DFT results

* AgLaAlCa in P4mm: DFT-PBEsol (remark: doubtful) electronic DOS in a window of about ±0.2 eV centered on the Fermi energy 0.645 states/eV per atom, average electron speed at the Fermi level 2.656 10⁵ m/s
* Zn2Cd4SeS3Te2 in C2: DFT-HSE06 calculated band gap 1.45 eV
* MgSiAs2 in Pna21: DFT (LDA) calculated band gap 1.33 eV; vs measured: MgSiAs2 (I-42d): band gap 1.83 eV
* AlInSc6N8 in R3m: rev-vdW-DF2 (remark: doubtful: it includes the strain energy of another functional's geometry) heat of formation -1.71 eV/atom
* Mo4CoNb in Cmm2, fixed NbWMo4 cell: DFT-r2SCAN net magnetic moment μ 0.35 μB per atom
* Co9Ti2Ta in P-3m1: optB88-vdW (remark: doubtful: it includes the strain energy of another functional's geometry) heat of formation -0.29 eV/atom
* Ga2Cr in P6/mmm: DFT-r2SCAN mass density 6.843 g cm⁻³, average nearest-neighbor distance ⟨dNN⟩ 2.618 Å, cell parameter a 4.310 Å, lattice parameter c 2.887 Å, ⟨dNN⟩ (Ga site, 3-fold coordination) 2.489 Å
* Lu2AgAsSe2 in I-4m2: optB88-vdW C13 40.78 GPa, C33 33.07 GPa, C44 7.39 GPa, isotropic Poisson ratio (VRH) 0.441, vL (polycrystal) 2.418 km s⁻¹, speed of sound (shear waves, polycrystal) 0.787 km s⁻¹
* AuZn in P-6m2: DFT-r2SCAN (remark: without LO-TO splitting) maximum zone-center phonon frequency (no LO-TO splitting) 156 1/cm
* SrGe2Cl6 in C2/m: rVV10 minimum optical phonon frequency ω_min at the Γ point (imaginary modes negative) -59.37 1/cm
* Cu3YLa2O6 in C2/m: DFT-r2SCAN calculated band gap 2.80 eV
* ilmenite-type LiNbO3 in R-3, +1% biaxial strain in the (11-20) plane: DFT-PBEsol energy relative to the unstrained structure 1.016 meV per atom, ⟨σ∥⟩ (tension positive) 1.442 GPa
* Li2RbCsCl4 in Amm2: DFT-HSE06 volume 28.7 Å^3/atom
* TaNbMo8 in Cmmm, +2% biaxial strain in the (001) plane: DFT-HSE06 volume 16.2 Å^3/atom
* Al2CS in P-4m2, at p = 6 GPa: DFT-PBEsol calculated smallest direct gap 1.353 eV
* AlAsSiSe in P3m1: rev-vdW-DF2 electron band mass 0.46 m0